zinc-blende InN, +1.6% (001) biaxial strain, out-of-plane dimension fixed
functional: optB88-vdW
E$_{strain}$: 6.151 meV/atom
average in-plane stress (σ$_{xx}$ + σ$_{yy}$)/2 (tensile > 0): 3.940 GPa

rhombohedral Sr$_3$CuAg$_2$As$_3$ (R32), -3% (10$\bar{1}$0) biaxial strain, out-of-plane dimension fixed
functional: HSE06
density of states within about 0.2 eV of the Fermi energy: 0.060 states/eV per atom
E$_{strain}$: 18.89 meV/atom
average in-plane stress (σ$_{xx}$ + σ$_{yy}$)/2 (tensile > 0): -4.422 GPa

hexagonal BaPtSe (P6$_3$/mmc)
functional: r2SCAN
mass density: 8.839 g/cm³
average nearest-neighbor distance ⟨d$_{NN}$⟩: 2.860 Å
a-axis lattice constant: 4.476 Å
lattice parameter c: 8.907 Å
average nearest-neighbor distance at the 3-coordinate Se site: 2.584 Å

tetragonal HgPbSe$_2$ (P$\bar{4}$m2), under biaxial strain of +2% in the (110) plane
functional: mBEEF
cell volume per atom: 34.9 Å^3/atom

orthorhombic Ba$_3$Zn$_2$O$_5$ (Immm)
functional: PBEsol
lowest q = 0 optical phonon frequency ν$_{opt}$ (minus sign if imaginary): -189.0 cm-1

monoclinic InAl$_3$N$_2$As$_2$ (Cm)
functional: v2-sregTM
calculated electronic band gap: 0.00 eV

orthorhombic CsAuMgTe$_2$ (Cmme), under biaxial strain of +3% in the (010) plane
functional: HSE06
remark: without LO-TO splitting
highest Γ-point phonon frequency: 273 cm-1

monoclinic LuScNb$_2$O$_8$ (Cm), using the LuAlNb$_2$O$_8$ cell parameters
functional: HSE06
calculated minimum direct band gap: 5.427 eV

tetragonal CsCd$_4$P$_3$ (P4/mmm)
functional: PBEsol
mass density: 5.574 g/cm³
average nearest-neighbor distance ⟨d$_{NN}$⟩: 2.770 Å
a-axis lattice constant: 4.384 Å
lattice parameter c: 10.47 Å
average nearest-neighbor distance at the 9-coordinate Cd site: 2.950 Å

orthorhombic La$_3$P$_2$Se (Immm)
functional: PBEsol
remark: without LO-TO splitting
highest Γ-point phonon frequency: 255 cm-1

monoclinic Li$_3$PTeSe$_3$ (Cm)
functional: LDA
directionally averaged hole effective mass (harmonic mean): 0.845 mₑ

hexagonal ScCo$_3$B$_2$ (P6/mmm), [11$\bar{2}$0] axis strained uniaxially by +1%
functional: r2SCAN
density of states within about 0.2 eV of the Fermi energy: 0.506 states/eV per atom
E$_{strain}$: 0.916 meV/atom
uniaxial stress (+ tensile, − compressive): 2.925 GPa

hexagonal TiIr$_3$ (P6$_3$/mmc)
functional: PBEsol
remark: without LO-TO splitting
highest Γ-point phonon frequency: 236 cm-1

thoreaulite (SnTa$_2$O$_6$)
functional: HSE06
cell volume per atom: 13.0 Å^3/atom
expt.: SnTa2O6 (Cc): volume = 12.85 Å³/atom (diffraction)

monoclinic Ga₂SeSTe (Cc)
functional: r2SCAN
direction-averaged optical dielectric constant: 6.073
orientationally averaged refractive index in the long-wavelength limit: 2.464

monoclinic YPb$_2$NbO$_6$ (C2/m)
functional: PBEsol
bulk elastic modulus: 142 GPa

cubic Ba$_2$AlTaO$_6$ (Fm$\bar{3}$m)
functional: r2SCAN
mass density: 7.580 g/cm³
average nearest-neighbor distance ⟨d$_{NN}$⟩: 2.149 Å
a-axis lattice constant: 7.974 Å
average nearest-neighbor distance at the 12-coordinate Ba site: 2.819 Å

hexagonal NaPd$_3$B (P6/mmm)
functional: HSE06
cell volume per atom: 14.8 Å^3/atom

Sn6O (P-31m)
functional: r2SCAN
formation energy: 0.04 eV/atom

Cs2HgBr (Cmcm)
functional: HSE06
formation energy: -1.06 eV/atom

Pd (Fm-3m), +1.6% uniaxial strain along [111], other dimensions held
functional: r2SCAN
density of states within about 0.2 eV of the Fermi energy: 2.172 states/eV per atom
average v$_F$: 2.894 10⁵ m/s
unscreened plasma energy averaged over polarisation directions: 7.244 eV
intraband plasma energy for polarisation parallel to the basal plane: 7.352 eV
Drude plasma frequency for light polarized along c: 7.022 eV
bulk resistivity × MFP, directional mean: 4.505 10⁻¹⁶ Ω m²
expt.: unstrained Pd (Fm-3m): plasma energy = 6.5 eV (crystalline, Drude range up to 0.16 eV, damping 0.16 eV, optical), plasma energy = 5.67 eV (from infrared Drude fit, optical)

K2NaSbO4 (I-4)
functional: LDA
average electron effective mass: 0.47 mₑ

orthorhombic W$_2$CuRuIr$_2$Rh$_2$ (C222)
functional: r2SCAN
mass density: 16.61 g/cm³
average nearest-neighbor distance ⟨d$_{NN}$⟩: 2.691 Å
a-axis lattice constant: 5.471 Å
unit cell dimension b: 7.554 Å
lattice parameter c: 5.430 Å
mean bond length at the Cu site for 12-fold coordination: 2.708 Å

tetragonal Ag$_2$RaSiS$_4$ (I$\bar{4}$2m)
functional: r2SCAN
average electron effective mass: 0.24 mₑ